Simulation summary

| crystal | space group | system | functional | remark | result | lab value |
|---|---|---|---|---|---|---|
| tetragonal K2LiScCl6 | I4/m | potassium-site cesium, substituted fraction x = 1/10 | SCAN+rVV10 | doubtful: it includes the strain energy of another functional's geometry | substitution energy -0.18 eV | - |
| (1 0 1)-oriented tetragonal Ti5Rh4Pt surface | P4/mmm | 5.7 Å thick film | r2SCAN | - | mean distance to the nearest neighbour 2.536 Å; distance between the film's outermost nuclei 4.904 Å; shortest distance between two atoms 2.509 Å | - |
| (1 1 0)-oriented tetragonal In2SbBi surface | I-42d | 9.4 Å thick film | HSE06 | - | calculated smallest direct gap 0.897 eV | - |
| rhombohedral Ni2AuSn4 | R-3m | - | PBEsol | - | density of states within about 0.4 eV of the Fermi level 0.369 states/eV per atom | - |
| monoclinic Fe4As4SbP3 | Cm | - | PBEsol | - | energy of formation -0.39 eV per atom | - |
| tetragonal CaAuZn2Ge | I4mm | neutral missing zinc atom, 25 atoms per supercell, pure elements as reference | rev-vdW-DF2 | doubtful: it includes the strain energy of another functional's geometry | defect formation energy 1.10 eV | - |
| rhombohedral RbLaTl2Br6 | R3 | - | PBEsol | - | elastic constant C13 10.87 GPa; elastic constant C33 12.51 GPa; elastic constant C44 4.07 GPa; Poisson's ratio (Hill average) 0.397 | - |
| trigonal Ga8P5As3 | P3m1 | neutral antisite phosphorus on the gallium sublattice (site 3 of 8), supercell of 48 atoms | r2SCAN | - | mean outward shift of the defect site's first shell of neighbours 0.070 Å; largest shift of a host atom 0.199 Å | - |
| (1 1 0)-oriented orthorhombic Rb3TaSe2Po2 surface | Fmm2 | 12.7 Å thick film | SCAN+rVV10 | - | electron affinity 3.20 eV | - |
| hexagonal Mg2Sc3Pd3 | P63/mcm | scandium-site zirconium, substituted fraction x = 1/12 | MACE-MPA-0 (machine-learned potential) | - | substitution energy 0.48 eV | - |
| CsAgSe4 | P212121 | - | r2SCAN | - | lattice constant a 5.855 Å; lattice constant b 9.259 Å; lattice constant c 14.10 Å | a = 5.855, b = 9.09, c = 13.885 Å (on the paper's own axes) |
| Mg3Y2Cu | P63/mmc | (10-10) surface, 5.1 Å film | HSE06 | - | work function 3.24 eV | - |